Simulation summary

ErRhZn (space group Pnma)
functional: r2SCAN meta-GGA
mean atomic volume: 18.1 Å3/atom

BaMn(SeO4)2 (space group P321)
functional: r2SCAN meta-GGA
mean atomic volume: 15.8 Å3/atom

WFeP (space group Pnma)
functional: DFT (PBE)
mean atomic volume: 12.2 Å3/atom

Th2TeI2 (space group R-3m)
functional: r2SCAN+rVV10
mean atomic volume: 33.9 Å3/atom

CsTmZnTe3 (space group Cmcm)
functional: r2SCAN meta-GGA
mean atomic volume: 36.2 Å3/atom
measured: volume = 34.86 Å³/atom (153 K, diffraction)

KTiNbO5 (space group Pnma)
functional: r2SCAN meta-GGA
mean atomic volume: 14.1 Å3/atom

matlockite-type SmOCl
functional: DFT (PBE)
mean atomic volume: 18.2 Å3/atom
measured: volume = 17.76 Å³/atom (diffraction)

Li5Fe3O8 (space group C2)
functional: r2SCAN+U
mean atomic volume: 8.7 Å3/atom